Simulation summary

Within r²SCAN+rVV10, La2YO3 (space group P-3m1, No. 164) is found to have a magnetic moment per atom of 0.00 Bohr magnetons per atom.
Neutral V_Al in zinc aluminate spinel (space group Fd-3m, No. 227) was studied in DFT-r2SCAN, where its ΔM_tot per vacancy equals 3 Bohr magnetons.
wurtzstannite copper cadmium germanium sulfide was studied in a calculation of effective masses (r²SCAN on HSE06+D3's structure, without spin-orbit coupling), where its separation ΔE between the top valence band and the next lower band at the hole band edge equals 0.10 eV.
Within the RPA on parting layers (on PBEsol's orbitals, with r²SCAN+rVV10's spacing and relaxation), MgAl2Se4 (space group R-3m, No. 166) is found to have an exfoliation energy in the random phase approximation of 10.3 meV/Å^2.
Experimentally, ErFeO3 (Pnma) has a band gap of 2.1 eV (nanostructure). ErFeO3 (erbium orthoferrite) (space group Pnma, No. 62) was studied in DFT-HSE06 (remark: 4f levels left out), where its calculated electronic band gap equals 3.64 eV.
InAsSe (space group Pbam, No. 55) was studied in r²SCAN+rVV10, where its formation energy equals -0.43 eV/atom.
Within DFT-r2SCAN, CaNb31N32 (space group Pm-3m, No. 221) is found to have a calculated electronic band gap of 0.00 eV.
NaNb2O4 (0 1 0) (space group Pbcm, No. 57) (slab: large) was studied in DFT-r2SCAN, where its DFT-r2SCAN CO adsorption energy equals -0.41 eV.
tetragonal Pr2NiO4 (space group I4/mmm, No. 139) was studied in r²SCAN+U, where its mass per unit volume equals 7.28 g/cm3 and its energy relative to competing phases equals 22 meV per atom.
Within an optimally tuned hybrid with spin-orbit coupling, SbO(AsO4) (space group P212121, No. 19) is found to have a calculated electronic band gap of 5.10 eV.
Within r²SCAN+rVV10, In2SnTe (space group P4/nmm, No. 129) is found to have a cell volume per atom of 29.6 A^3/atom.
Within DFT-r2SCAN, Sc3SnN (3 1 0) (space group Pm-3m, No. 221) is found to have an E_surf of 1.44 J m-2.